According to GGA-PBEsol, TaWCo₆ intermetallic in #187 (under uniaxial strain of -2% in the [0001] direction) has a mean strain normal to the load axis of 0.525 %.
According to rVV10, SnPtS2Se2 in C2/m has an enthalpy of formation of -0.39 eV atom⁻¹.
At the EAM (force field) level, PtAu intermetallic in #187 shows a cell volume per atom of 16.1 Å³/atom.
At the WC level, VMoSSeTe₂ in #156 (at 1 GPa) shows a magnetization M of 0.12 μB/atom.
At the Tersoff (force field) level, GeSi₁₁ in #8 shows a lowest zone-center optical phonon frequency (negative if imaginary) of 132.8 cm-1.
At the DFT-LDA level, the scandium indium nitride Sc₄InN₅ in #71 (+0.8% (010) biaxial strain) shows a calculated direct gap Eg,dir of 0.612 eV.
According to GGA-PBE, RuVO3 in R3c has an enthalpy of formation of -1.60 eV atom⁻¹.
At the DFT-LDA level, a free-standing 2D crystal of iridium oxide IrO₂ (both in-plane lattice constants changed by +2%) (remark: without LO-TO splitting) shows a top zone-centre optical mode of 564 cm-1.
According to PET-MAD-S 1.6 (machine-learned potential), the indium scandium fluoride InSc₂F₉ in #65 has a lowest zone-center optical phonon frequency (negative if imaginary) of 58.17 cm-1.
At the GGA-PBEsol level, MnFeCo3Ni3 in P4mm (+2.25% biaxial strain in the (001) plane) shows a D(E) averaged from about 0.2 eV below to about 0.2 eV above EF of 1.166 states/eV per atom, a spin polarisation near the Fermi level of -3.90 %, a largest local magnetic moment (spin contribution) of 2.658 Bohr magnetons, an elastic strain energy of 7.722 meV per atom and an avg. in-plane stress (+ = tension) of 5.142 GPa.
According to revPBE, BiAlO3 in R3m (+1.2% biaxial strain in the (0001) plane) has a cell volume per atom of 12.2 Å³/atom.
According to r2SCAN meta-GGA, Mn₂IrPd intermetallic in #123 has a cell volume per atom of 14.5 Å³/atom.
At the DFT-LDA level, the lead tin sulfide PbSnS₂ in #160 (at the lattice parameters of PbHgS₂) shows a mean nearest-neighbor separation of 2.642 Å and a ⟨d⟩ from the Sn site to its 4 NNs of 2.626 Å.
According to r2SCAN+rVV10, BiSb₂Se₃ in #156 (at the lattice parameters of BiSb₂Te₃) has a calculated energy gap of 0.00 eV.
According to GGA-PBE, BVSi₂ in #160 has a D(E) averaged from about 0.2 eV below to about 0.2 eV above EF of 0.453 states/eV per atom and an average electron speed at the Fermi level of 4.608 10⁵ m/s.
Experiment gives unstrained WO3 (P21/c) a volume of 13.24 Å³/atom (diffraction). At the GGA-PBE level, cubic WO₃ (under uniaxial strain of +3% in the [111] direction) shows a cell volume per atom of 14.1 Å³/atom.